* OPd2Se (Fmmm): MACE-MPA-0 (machine-learned potential) cell volume per atom 16.8 Å³/atom
* cubic strontium stannate: revPBE cell volume per atom 14.1 Å³/atom; vs experimental value: SrSnO3 (Pnma): volume 13.07 Å³/atom (diffraction)
* trigonal tellurium (P3_121): PET-OMAD-S+D3(BJ) (machine-learned potential) (remark: doubtful) cell volume per atom 29.7 Å³/atom; vs experimental value: volume 33.94 Å³/atom (diffraction)
* AlInB2O6 (R-3): AM05 cell volume per atom 9.2 Å³/atom
* GeN8Si3Sn2 (Pm): GGA-PBE cell volume per atom 12.8 Å³/atom
* RbLiF2 (C2/c): PET-OMat-S (machine-learned potential) cell volume per atom 16.5 Å³/atom; vs experimental value: volume 15.92 Å³/atom (diffraction)
* CaSiGe (R3m): GGA-PBEsol cell volume per atom 22.7 Å³/atom
* ilmenite-type ZnSnO3 (R-3): GGA-PBEsol cell volume per atom 11.4 Å³/atom